Ba2In2Se5 (Pbca) by r2SCAN+rVV10 => ΔEf -1.52 eV per atom
β-GaS (P6₃/mmc) by MS2 => ΔEf -0.68 eV per atom; vs measured: formation enthalpy = -50 kcal/mol (298 K)
antifluorite Na₂O by B3LYP => ΔEf -1.41 eV per atom; vs measured: formation enthalpy = -415.2 kJ/mol (298 K)
Ba4Au3Ge20 (Pm-3n) by HSEsol => ΔEf -0.36 eV per atom
SrSn2Se4 (Fdd2) by r2SCAN+D3 (remark: it relaxed far from the starting structure) => ΔEf -0.97 eV per atom
Bi₄O₃(BO₃)₂ (P2₁/c) by BLYP => ΔEf -1.68 eV per atom
wolframite-type MgWO₄ (P2/c) by GGA-PBEsol => ΔEf -2.50 eV per atom; vs measured: formation enthalpy = -366.3 kcal/mol (298 K)
Ruddlesden-Popper Sr2TiO4 (I4/mmm) by PET-MAD (a learned potential that was trained on r2SCAN), at its own relaxed structure and not DFT's => ΔEf -3.37 eV per atom; vs measured: formation enthalpy = -2288 kJ/mol (298 K, Kubaschewski's thermochemical tables)